DFT results

When Co2FePt9 (P4/mmm) is calculated with r2SCAN meta-GGA, the total DOS at the Fermi energy calculated with SOC is 0.74 per eV per atom and the binding energy per atom relative to free atoms (SOC included) is 5.19 eV per atom.
When AlSe3Y (Cmc2_1) is calculated with HSE06 hybrid DFT, the calculated minimum direct energy gap is 2.74 eV, the calculated energy gap including spin-orbit interaction is 2.55 eV and the calculated SOC-corrected minimum direct gap is 2.60 eV.
When Mg3Cu2Zn2P4 (P-3m1) is calculated with HSE06 hybrid DFT, the calculated minimum direct energy gap is 1.34 eV, the calculated energy gap including spin-orbit interaction is 0.13 eV and the calculated SOC-corrected minimum direct gap is 1.32 eV.
We ran r2SCAN meta-GGA on O2S22Sr6V9 (P-1) and found that its average volume per atom is 20.6 Å^3/atom. As measured, O2S22Sr6V9 (R-3) has a volume of 20.01 Å³/atom (diffraction).
When Co3Ir5 (C2/c) is calculated with r2SCAN meta-GGA, the modulus of the Co atomic spin moment with SO coupling is 2.03 μ_B and the total spin magnetization with SOC is 7.40 μB per formula unit.
We ran r2SCAN meta-GGA on Cu3Se2Te2Ti (Cmm2) and found that its free-carrier plasma energy without interband screening is 2.12 eV, its smallest eigenvalue of the unscreened plasma frequency tensor is 1.28 eV, its lowest plasmon frequency is 16.33 eV, its solar absorptance of an opaque sample is 69 %, its visible transmittance T_vis at a film thickness of 10 nm is 46 % and its width of the hyperbolic region is 0.47 eV.
When CaIn4Ga2 (Cmmm) is calculated with r2SCAN meta-GGA, the magnitude of CQ(Ga) is 8.91 MHz and the frequency of the uppermost Ga NQR line is 4.46 MHz.
We ran r2SCAN+U+rVV10 shifted to the HSE06 gap on Au2I4Mn (I-42m) and found that its refractive index in the long-wavelength limit is 2.35, its ε∞ is 5.50, its 589 nm refractive index is 2.58, its long-wavelength birefringence is 0.039, its double refraction for 589 nm light is 0.101 and its direct absorption edge (α = 1 μm⁻¹) is 2.23 eV.
When BeF4NaTl (P2_1/m) is calculated with r2SCAN+rVV10, the electron band mass is 1.10 m_0.
We ran r2SCAN meta-GGA on FeNiSi2Zr (I-4m2) and found that its average spin moment ms per Fe site including the moments it induces is 1.2 μ_B.
We ran r2SCAN with spin–orbit coupling on CeCs2Na2O4 (C2/m) and found that its energy separation of the spin-split valence bands is 0.00 meV, its valence-band spin-splitting constant is 0.00 eV Å, its conduction-band spin splitting Δc is 0.00 meV and its conduction band spin splitting parameter αc is 0.00 eV Å.
We ran r2SCAN meta-GGA on bcc metallic lithium and found that its nearest-neighbour Li–Li distance is 3.01 Å.